[PBEsol] Nb7Pt [R-3m] (remark: without LO-TO splitting): top zone-centre optical mode = 249 1/cm
[PET-OMat-S (machine-learned potential)] Co5WSi4 [P4/mmm] (remark: without LO-TO splitting): top zone-centre optical mode = 359 1/cm
[PET-OMat-S (machine-learned potential)] Cs3K2AuAs2 [R-3m] (remark: without LO-TO splitting): top zone-centre optical mode = 172 1/cm
[BEEF-vdW] Mo3Fe [Pm-3n] (remark: without LO-TO splitting): top zone-centre optical mode = 286 1/cm
[PBEsol] Cd3In [Pm-3m] (remark: without LO-TO splitting): top zone-centre optical mode = 123 1/cm
[optB88-vdW] CdAlBr5 [Immm] (remark: without LO-TO splitting): top zone-centre optical mode = 294 1/cm
[PBEsol] PdCo2PtIn2 [P3m1] (remark: without LO-TO splitting): top zone-centre optical mode = 207 1/cm
[Stillinger-Weber (force field)] ordered Cd0.8Hg0.2S0.8Te0.2 [Imm2] (remark: without LO-TO splitting): top zone-centre optical mode = 376 1/cm
[SevenNet-0 (machine-learned potential)] Ca4TiSiO8 [Cmmm] (remark: without LO-TO splitting): top zone-centre optical mode = 848 1/cm
[MACE-MPA-0 (machine-learned potential)] Ti6FeGa2 [P-62m] (remark: without LO-TO splitting): top zone-centre optical mode = 195 1/cm
[PET-MAD-S 1.6+D3(BJ) (machine-learned potential)] wurtzite HgTe [P63mc] (remark: without LO-TO splitting): top zone-centre optical mode = 144 1/cm; vs expt.: HgTe (zinc blende, F-43m): highest zone-centre phonon = 116 cm⁻¹ (film, 1.5 K, resonant Raman scattering)
[PET-OMat-S (machine-learned potential)] RhNi2Sn [P4/mmm] (remark: without LO-TO splitting): top zone-centre optical mode = 240 1/cm
[MACE-MPA-0 (machine-learned potential)] WPd2Pt [I4/mmm] (remark: without LO-TO splitting): top zone-centre optical mode = 193 1/cm
[PBEsol] AlB4N5 [Imm2] (remark: without LO-TO splitting): top zone-centre optical mode = 1141 1/cm
[r2SCAN] MgMnGe [P4/nmm] (remark: doubtful; without LO-TO splitting): top zone-centre optical mode = 255 1/cm
[vdW-DF-cx] SnMgSSe, freestanding sheet (remark: without LO-TO splitting): top zone-centre optical mode = 444 1/cm
[BEEF-vdW] C5H10N2NiO8 [P-1], at 4 GPa (remark: without LO-TO splitting): top zone-centre optical mode = 3600 1/cm
[WC] LaSn [Pm-3m] (remark: without LO-TO splitting): top zone-centre optical mode = 109 1/cm
[PET-MAD-S 1.6+D3(BJ) (machine-learned potential)] AgVF6 [R-3] (remark: without LO-TO splitting): top zone-centre optical mode = 638 1/cm
[PET-OMat-S+D3(BJ) (machine-learned potential)] C28H20N2O4 [C2/c] (remark: without LO-TO splitting): top zone-centre optical mode = 3191 1/cm
[PBEsol] Mo3GaC2 [P6_3/mmc] (remark: without LO-TO splitting): top zone-centre optical mode = 663 1/cm
[PET-OMAD-S+D3(BJ) (machine-learned potential)] C10H6O6 [C2/c], at 1.5 GPa (remark: without LO-TO splitting): top zone-centre optical mode = 3214 1/cm
[PBEsol] Co4Pd3Fe2 [C2/m] (remark: without LO-TO splitting): top zone-centre optical mode = 260 1/cm
[optB86b-vdW] LiLuNiGe [F-43m] (remark: without LO-TO splitting): top zone-centre optical mode = 397 1/cm